DFT results

## SiGe₄C₃ (I4̄2m), (100) in-plane biaxial strain of +1.5%
DFT-HSE06 results
volume: 14.2 Å³/atom

## La₂YSbP (Pmc2₁)
DFT-r2SCAN results
formation energy: -1.31 eV/atom

## 1T-NbSe₂ (P3̄m1), +1.2% strain applied along the [112̄0] axis
DFT (LDA) results
density of states within about 0.2 eV of the Fermi level: 0.550 states/eV per atom
mean Fermi velocity: 5.067 10⁵ m/s
energy relative to the unstrained cell: 1.306 meV/atom
uniaxial stress, positive in tension: 1.641 GPa

## Ru₄RhNi (P3m1), at a pressure of 2.5 GPa
DFT-PBEsol results
density of states within about 0.2 eV of the Fermi level: 1.010 states/eV per atom

## C₈H₇AsO₂ (P2₁)
r2SCAN+D3(BJ) results
mean distance from the As site to its first shell of neighbours: 1.512 Å

## Au₃Sn (Fm3̄m)
PET-OMat-S (machine-learned potential) results
elastic constant C11: 83.87 GPa
elastic constant C12: 98.63 GPa
elastic constant C44: 8.97 GPa

## Rb2Na2Au2SbP (Pm)
rev-vdW-DF2+U results
mean electron effective mass: 0.19 m_e

## Ni2CuSn (Amm2)
DFT-r2SCAN results
density of states within about 0.2 eV of the Fermi level: 0.596 states/eV per atom

## Sb₂Se₂S (R3m)
RPA@r2SCAN results
remark: doubtful: it includes the strain energy of another functional's geometry
formation energy: -0.25 eV/atom

## NaNbO₂ (P6̄m2)
DFT-r2SCAN results
volume: 11.1 Å³/atom
expt.: NaNbO2 (P63/mmc): volume = 11.01 Å³/atom (diffraction)

## Na₂CdSnCl₆ (R3)
DFT-PBEsol results
bulk modulus: 29 GPa

## MnCo7 (P-6m2)
DFT-PBEsol results
remark: doubtful
transverse speed of sound in a polycrystal: 3.700 km/s
elastic Debye temperature: 562.7 K

## Ti₂GaN MAX phase, +1.5% strain applied along the [0001] axis
DFT-HSE06 results
density of states within about 0.2 eV of the Fermi level: 0.302 states/eV per atom
energy relative to the unstrained cell: 2.083 meV/atom
uniaxial stress, positive in tension: 3.862 GPa

## V₃W₃RhGa (R3)
PET-OMat-S (machine-learned potential) results
shear modulus (Hill average): 100.1 GPa
Young's modulus (Hill average): 261.7 GPa
elastic constant C11: 355.0 GPa
elastic constant C12: 155.4 GPa
elastic constant C13: 169.8 GPa
elastic constant C33: 332.5 GPa

## CdZn₇O₈ (P3m1), (112̄0) in-plane biaxial strain of -2%
DFT-HSE06 results
theoretical band gap: 1.71 eV

## VW (Cmmm)
DFT-r2SCAN results
bulk modulus: 256 GPa

## FePdF₆ (R3̄)
DFT-PBEsol results
density of states within about 0.2 eV of the Fermi level: 0.321 states/eV per atom
spin polarisation near the Fermi level: -99.84 %
largest spin moment on one atom: 3.777 μB

## MoRh8 (I4/mmm)
WC results
density of states within about 0.2 eV of the Fermi level: 1.010 states/eV per atom

## Rb₂CdGeSe₄ (I4̄), +4.5% [100]/[001] shear strain
DFT-HSE06 results
mean distance to the nearest neighbour: 2.680 Å
shortest distance from Cd to its first shell of neighbours: 2.656 Å
longest distance from Cd to its first shell of neighbours: 2.673 Å

## CdSnTe2 (P4/mmm)
GAM results
elastic constant C13: 16.84 GPa
elastic constant C33: 59.34 GPa
elastic constant C44: 15.27 GPa
Poisson's ratio (Hill average): 0.264
longitudinal speed of sound in a polycrystal: 3.011 km/s
transverse speed of sound in a polycrystal: 1.705 km/s

## Ba₄SbTe₂Cl (I4/mmm)
SG4 results
bulk modulus: 28 GPa

## InBiS2 (R-3m), +0.8% biaxial strain in the (0001) plane
DFT-PBEsol results
volume: 25.4 Å³/atom

## Fe₉Co₂Pd (P4/mmm)
DFT-HSE06 results
remark: doubtful: it includes the strain energy of another functional's geometry
formation energy: -0.16 eV/atom

## K₃Na₂AuO₂Te (P4̄m2), (001) in-plane biaxial strain of -2%
DFT-HSE06 results
volume: 26.2 Å³/atom

## VMo₂PtTe₈ (P2/m)
DFT (LDA) results
remark: doubtful: it includes the strain energy of another functional's geometry
formation energy: -0.14 eV/atom

## 2H-ScCuO₂, uniaxial [0001] strain of +1.5%, laterally clamped
DFT-HSE06 results
mean distance to the nearest neighbour: 1.927 Å
shortest distance from Cu to its first shell of neighbours: 1.859 Å
longest distance from Cu to its first shell of neighbours: 1.859 Å

## Ga₃N₂Sb (R32)
rVV10 results
hole mass (harmonic mean over directions): 1.787 m_e

## In₄Hf₂PbO₁₂ (P1)
PET-MAD-S 1.6 (machine-learned potential) results
volume: 12.5 Å³/atom

## Ti₅Ga₂ (C2/m)
PET-OMat-S (machine-learned potential) results
bulk modulus: 112 GPa

## ZrIrSi (Pnma)
DFT-r2SCAN results
density of states within about 0.4 eV of the Fermi level: 0.501 states/eV per atom
shear modulus (Hill average): 120.0 GPa
Young's modulus (Hill average): 303.6 GPa
Poisson's ratio (Hill average): 0.265
longitudinal speed of sound in a polycrystal: 5.906 km/s
transverse speed of sound in a polycrystal: 3.341 km/s

## Co₃NiGe₄ (Pm)
DFT-PBEsol results
volume: 12.8 Å³/atom

## LaMnIn₅ (P4/mmm)
DFT-PBEsol results
density of states within about 0.2 eV of the Fermi level: 0.629 states/eV per atom
spin polarisation near the Fermi level: -29.51 %
largest spin moment on one atom: 2.834 μB